First-principles data

We ran M05 on orthorhombic Rb$_{2}$CdGe [Cmcm] and found that its calculated widest band gap in the vicinity of the Fermi level is 1.496 eV and its calculated E$_{LUMO}$ − E$_{HOMO}$ is 1.496 eV.
When tetragonal Zr$_{2}$VMnGe$_{2}$ (001) [P-4m2] (21.2 Å thin film) is calculated with PET-OMat-S (machine-learned potential), the surface energy is 1.5 J/m2.
When cubic zinc peroxide [Pa-3] is calculated with rev-vdW-DF2, the calculated widest band gap in the vicinity of the Fermi level is 2.394 eV and the calculated E$_{LUMO}$ − E$_{HOMO}$ is 2.394 eV. As measured, ZnO2 (Pa-3) has a band gap of 4.6 eV (nanostructure, optical absorption).
When tetragonal KCaAs [P4/nmm] is calculated with PET-OMAD-S (machine-learned potential), the lowest ω$_{opt}$(Γ) (< 0 if imaginary) is 47.24 cm-1.
When cubic cesium hexafluoroiridate(IV) [Fm-3m] is calculated with r2SCAN, the max. atomic spin moment m$_{s}$ is 0.571 μB.
When monoclinic In$_{5}$As$_{2}$Sb$_{3}$ (010) [Cm] (9.0 Å thin film) is calculated with HSE06, the CBM depth below vacuum is 3.7 eV.
We ran r2SCAN on the (010) surface of Pu [Fddd] (9.7 Å film) and found that its surface energy is 2.1 J/m2.
We ran LDA (VWN) on tetragonal Sc$_{2}$InN$_{3}$ [I4/mmm] (remark: doubtful) and found that its CBM effective mass is 0.28 m_e.